Computed values

Calculations on antiperovskite Mn3InC (space group Pm-3m) with DFT (PBE) yield a density of 7.902 g/cm³, a mean distance to the nearest neighbour of 2.135 Å, a lattice constant a of 3.943 Å and a mean distance from the In site to its 12 nearest neighbours of 2.788 Å. When it is measured, a = 3.997 Å (room-temperature powder XRD).